PBEsol run on CoCuAl2 (Fm-3m) finished: volume = 12.0 Å³ per atom
PBEsol run on C1 Si2 Sn1 (Fmm2), +1% uniaxial strain along [001] finished: volume = 18.6 Å³ per atom
MACE-MPA-0 (machine-learned potential) run on Pt-In compound Pt₂In₃ (P3̄m1) finished: volume = 20.7 Å³ per atom
LDA run on IrO2 (P42/mnm) finished: volume = 10.4 Å³ per atom [lab value: volume 10.68 Å³/atom (diffraction)]
PBE run on ZnHg₃Te₄ (zinc mercury telluride) (P4̄3m) finished: volume = 34.9 Å³ per atom
PET-MAD-S 1.6 (machine-learned potential) run on gamma-TiAl (P4/mmm), +3% biaxial strain in the (001) plane finished: volume = 16.5 Å³ per atom
PET-OMAD-S (machine-learned potential) run on Heusler ScAg₂In finished: volume = 18.6 Å³ per atom [lab value: volume 18.97 Å³/atom (diffraction)]
PBEsol run on TiTaVC₃ (titanium tantalum vanadium carbide) (I4mm) finished: volume = 9.9 Å³ per atom